DFT results

crystal & space group & case & lab value & method & remark & result \\
\hline
C7H7Cl2CuN7 & P-1 & at 1.5 GPa & - & r²SCAN+D3(BJ) & without LO-TO splitting & ω_max(Γ) 3192 1/cm \\
CsMnBr3 & P63/mmc & +2% biaxial strain in the (0001) plane, other dimensions held & unstrained CsMnBr3 (P63/mmc): ordered moment 3.3 μB (for Mn, neutron diffraction) & HISS & not the ground state & directional harmonic mean hole mass ⟨1/mh*⟩⁻¹ 1.041 mₑ; largest on-site spin moment 4.660 Bohr magnetons \\
cubic VMnFeSn & F-43m, cubic & - & - & DFT (PBEsol) & - & V/N 12.9 Å3/atom \\
orthorhombic Au4InGaAl2S8 & Amm2, orthorhombic & - & - & DFT (r2SCAN) & - & directional harmonic mean hole mass ⟨1/mh*⟩⁻¹ 0.985 mₑ; median optical transition energy E_med 5.440 eV \\
spinel zinc gallium oxide & Fd-3m, cubic & ε_biax = +1.5% in the (001) plane & - & DFT (PBEsol) & - & V/N 10.5 Å3/atom \\
tetragonal Sr2NiO3Br & P4/nmm, tetragonal & - & - & DFT (r2SCAN) & - & ρ 5.158 g/cm^3; average nearest-neighbor distance 2.251 angstrom; unit cell dimension a 3.834 angstrom; unit-cell parameter c 15.85 angstrom; average nearest-neighbor distance at the 18-coordinate Br site 3.700 angstrom \\
monoclinic Ba2HfSe4 & P2_1/m, monoclinic & - & - & r²SCANh & - & computed Eg 3.10 eV \\
PbRuO3 & P21/m & at 6 GPa & - & vdW-DF2 & - & computed direct band gap 0.510 eV \\
BaPtGe2 & R-3m & - & - & vdW-DF3-opt1 & - & density of states N(E) averaged over approximately EF ± 0.2 eV 0.374 states/eV per atom; average Fermi velocity 5.936 10⁵ m/s \\
cubic titanium trialuminide & - & - & TiAl3 (I4/mmm): Poisson's ratio 0.16 (single crystal), Debye temperature 681 K (single crystal, 295 K, from elastic constants, ultrasonic velocities) & DFT (PBEsol) & - & elastic stiffness coefficient c44 83.27 GPa; Poisson's ratio (Voigt–Reuss–Hill average) 0.228; vL (polycrystal) 7.805 km s⁻¹; transverse sound velocity vt of the polycrystalline aggregate 4.636 km s⁻¹; Debye temperature derived from elastic moduli 614.3 K \\
rhombohedral LuSF & R-3m, rhombohedral & - & - & DFT (r2SCAN) & without LO-TO splitting & ω_max(Γ) 472 1/cm \\
TaWCr2C4 & C2/m & - & - & PET-OMat-S (machine-learned potential) & - & ΔEf -0.01 eV per atom \\
monoclinic SnSe (tin(II) selenide) & P2_1/m, monoclinic & ε_[100] = -1%, uniaxial & unstrained SnSe (orthorhombic, distorted NaCl, Pnma): hole mass 0.15 m_e & SOGGA & doubtful & directional harmonic mean hole mass ⟨1/mh*⟩⁻¹ 0.147 mₑ \\
Ga2AlN3 & C222 & - & Ga2AlN3 (alloy, P63mc): band gap 4.09 eV (film, photoluminescence peak) & M11 & - & computed Eg 9.33 eV \\
tetragonal GeSi4 & I4_1/amd, tetragonal & - & Si0.8Ge0.2 (alloy, Fd-3m): Young's modulus 141 GPa (polycrystal, n-type, ball milled, spark plasma sintered, nanoindentation) & hybrid DFT (HSE06) & - & computed direct band gap 1.012 eV; shear modulus (VRH average) 66.53 GPa; Young's modulus (Voigt–Reuss–Hill average) 161.2 GPa; elastic stiffness coefficient c11 190.2 GPa; elastic stiffness coefficient c12 30.82 GPa; elastic stiffness coefficient c13 59.05 GPa \\
tetragonal Al2S3 (aluminium sulphide) & I4_1md, tetragonal & in the unit cell of Al2Se3 & - & DFT (r2SCAN) & - & shear modulus (VRH average) 20.57 GPa; Young's modulus (Voigt–Reuss–Hill average) 46.99 GPa; elastic stiffness coefficient c11 66.27 GPa; elastic stiffness coefficient c12 0.57 GPa; elastic stiffness coefficient c13 4.79 GPa \\